First-principles data

| Compound | Symmetry | System | measured | Theory | Remark | Mean atomic volume [Å3/atom] |
|---|---|---|---|---|---|---|
| HfNiCuIn | F-43m | - | - | DFT (LDA) | - | 14.7 |
| CaSnS₂ | P4/mmm, tetragonal | - | - | optB88-vdW | - | 24.1 |
| yavapaiite-type BaGeP₂O₈ | C2/m, monoclinic | - | volume = 12.95 Å³/atom (293 K, diffraction) | DFT-r2SCAN | - | 13.0 |
| CrFePt2Pd2Cu2 | C222 | - | - | PET-OMat-S (machine-learned potential) | not the ground state | 14.0 |
| Sr2IrPdN2 | Pmmm | - | - | MACE-MPA-0 (machine-learned potential) | - | 19.1 |
| MgGeN₂ | P6₃/mmc, hexagonal | - | - | DFT-PBEsol | - | 13.8 |
| CaAs2N4 | Cc | - | - | PET-OMat-S (machine-learned potential) | - | 14.4 |
| Nb₂Mn₃Sn | R3̄m, rhombohedral | - | - | MACE-MPA-0 (machine-learned potential) | - | 15.3 |
| YGaAlN₃ | P6₃mc, hexagonal | - | - | PET-MAD-S 1.6 (machine-learned potential) | - | 13.2 |
| TaRuIrRh | Pmmm, orthorhombic | - | - | DFT-PBEsol | - | 14.4 |
| Ca₂ScRuO₆ | Fm3̄m, cubic | - | - | DFT-HSE06 | not the ground state | 12.2 |
| HfZrTiTeSe₅ | P1, triclinic | - | - | HSE06+D3(BJ) | - | 23.5 |
| YSF | P-6m2 | - | YSF (P63/mmc): volume = 19.75 Å³/atom (diffraction) | LAK | - | 17.3 |
| BaMgAu | P4/nmm | - | - | DFT-PBEsol | - | 28.8 |
| Pb₄SSe₂Te | R3m, rhombohedral | - | - | DFT (LDA) | - | 27.5 |
| Ni3InSn2 | P6/mmm | - | - | DFT-r2SCAN | - | 17.0 |
| AlVO₄ | P2/c, monoclinic | - | - | SevenNet-l3i5 (machine-learned potential) | - | 9.5 |
| Sr2VWO6 | Fm-3m | - | - | DFT-r2SCAN | not the ground state; doubtful | 12.3 |
| TaNbAsSb | Pmm2, orthorhombic | - | - | DFT-PBEsol | - | 18.9 |
| BiAsSeTe2 | R-3m | - | - | SCAN+rVV10 | - | 29.3 |
| Ta2O5 | Cmmm | at 9 GPa | Ta2O5 (Pmmm) at ambient pressure: volume = 12.73 Å³/atom (diffraction) | DFT-r2SCAN | - | 13.3 |
| GaAl3As3Sb | Cm | -1% biaxial strain in the (100) plane | - | WC | - | 24.3 |
| HfIn₃N₄ | Pm3̄m, cubic | ε_biax = +1.6% in the (110) plane | - | GFN1-xTB (tight binding) | - | 14.9 |
| Ga2AsSb | P-4m2 | - | - | DFT-PBEsol | - | 25.6 |